Crystal	Space group	Method	Result	experiment
SrAu2GeSe4	I222	r²SCAN+rVV10	mean atoms-in-molecules (AIM) basin volume for Sr 21.2 Å^3; mean atoms-in-molecules (AIM) basin volume for Au 27.1 Å^3; mean atoms-in-molecules (AIM) basin volume for Ge 15.3 Å^3; mean atoms-in-molecules (AIM) basin volume for Se 30.2 Å^3	-
NiCoCr4S8	F-43m	r²SCAN	average volume per atom 17.2 Å³/atom	-
Ca4MgZnIn2	R-3m	r²SCAN	absorptive part of the interband relative permittivity at 0.5 eV 98; absorptive part of the interband relative permittivity at 0.75 eV 45; absorptive part of the interband relative permittivity at 1 eV 18; absorptive part of the interband relative permittivity at 1.25 eV 11; absorptive part of the interband relative permittivity at 1.5 eV 12; absorptive part of the interband relative permittivity at 2 eV 16	-
Ba3Pd3Cu	C2/m	r²SCAN	heat of formation -0.46 eV/atom	-
α-NaSbS2	-	r²SCAN with spin–orbit coupling	r2SCAN band gap with spin-orbit coupling 1.15 eV	optical gap 1.73 eV (at room temperature, by diffuse reflectance, on a powder)
SrIrGa	P-6m2	r²SCAN	absorptive part of the interband relative permittivity at 3 eV 10; absorptive part of the interband relative permittivity at 5 eV 3.3	-
Mg4Al3	C2/m	r²SCAN	Fermi-level density of states 0.39 per eV per atom	-
Y2Co2B2C	C2/m	r²SCAN	CIE L* 74; colour parameter a* 0.00; CIELAB b* (+ yellow, − blue) 2; metric chroma C*ab 2	-